trigonal Mg11ZnSe12 in P3m1
functional: HSE06
theoretical bandgap energy: 2.68 eV

trigonal InGaSeS2 in P-3m1
functional: HSE06
theoretical bandgap energy: 1.93 eV

hexagonal strontium hexaaluminate in P6_3/mmc
functional: DD-r2SCANH with spin-orbit coupling
theoretical bandgap energy: 8.50 eV
observed: band gap = 7.6 eV (magnetoplumbite, approximate)

orthorhombic Cu2AsPS4 in Pmn2_1
functional: r2SCAN
theoretical bandgap energy: 0.38 eV

B4AsP3 in Pmn21
functional: HSE06
theoretical bandgap energy: 1.68 eV

rhombohedral Ge4As2Te7 in R3m
functional: HSE06
theoretical bandgap energy: 0.31 eV

Ba3W2O9 in R-3c
functional: HSE06
theoretical bandgap energy: 5.03 eV

Ba2AlTaO6 in R-3m
functional: HSE06
theoretical bandgap energy: 5.09 eV

hexagonal barium oxide in P-6m2
functional: HSE06
theoretical bandgap energy: 3.47 eV
observed: BaO (rocksalt, Fm-3m): band gap = 4.0 eV

trigonal Hg3W8S16 in P-3m1
functional: HSE06
theoretical bandgap energy: 1.62 eV

Y11Al23Ge2N36 in P1
functional: r2SCANh
theoretical bandgap energy: 2.13 eV

trigonal KSc2Ti2B6O2 in P-3m1
functional: r2SCAN
theoretical bandgap energy: 0.00 eV

tetragonal calcium silicon nitride in I-42d
functional: HSE06
theoretical bandgap energy: 5.42 eV
observed: CaSiN2 (Pbca): optical gap = 4.5 eV (at an unstated temperature, by diffuse reflectance)

triclinic BaHSi2B2O8F in P1
functional: HSE06
theoretical bandgap energy: 6.08 eV

Cd14TiTe16 in P-42m
functional: r2SCAN
theoretical bandgap energy: 1.22 eV

monoclinic Pb3HfO8 in P2
functional: r2SCAN+rVV10
theoretical bandgap energy: 0.95 eV

orthorhombic CsCu2VS4 in Ama2
functional: HSE06
theoretical bandgap energy: 2.16 eV

BeAl2SnAs4 in I-4
functional: HSE06
theoretical bandgap energy: 1.55 eV

Zr2N2Te in C2/c
functional: HSE06
theoretical bandgap energy: 1.52 eV

monoclinic Zn2Ti5O12 in C2/m
functional: HSE06
theoretical bandgap energy: 4.11 eV

tetragonal K2BaGeTe4 in P-42_1c
functional: HSE06
theoretical bandgap energy: 1.40 eV

rhombohedral tungsten disulfide in R3m
functional: HSE06+D3
theoretical bandgap energy: 1.32 eV
observed: optical gap = 2.07 eV (3R)

monoclinic strontium dialuminate in C2/c
functional: HSE06
theoretical bandgap energy: 5.54 eV
observed: SrAl4O7 (C2/c): optical gap = 5.11 eV (powder, doped with 15% Dy3+, combustion synthesis, UV absorption)

monoclinic KMgZrF7 in P2_1/c
functional: HSE06
theoretical bandgap energy: 8.43 eV

hexagonal thorium dioxide in P6_3/mmc
functional: HSE06+D3
theoretical bandgap energy: 1.01 eV
observed: ThO2 (Fm-3m): band gap = 5.5 eV (approximate)

trigonal Ba7ThTa15MoO48 in P3
functional: HSE06
theoretical bandgap energy: 2.57 eV

orthorhombic CsGaTiO4 in Pna2_1
functional: HSE06
theoretical bandgap energy: 6.05 eV

TlV3O9 in C2/c
functional: HSE06
theoretical bandgap energy: 3.68 eV

orthorhombic Zn4Ga4Ti4Sn5SiO30 in Amm2
functional: r2SCANh
theoretical bandgap energy: 3.80 eV

Li13Cu4MgAl15Se7S25 in P1
functional: HSE06
theoretical bandgap energy: 4.04 eV

orthorhombic Ti13B12 in Cmmm
functional: r2SCAN
theoretical bandgap energy: 0.00 eV

NaBC in P-6m2
functional: HSE06
theoretical bandgap energy: 0.92 eV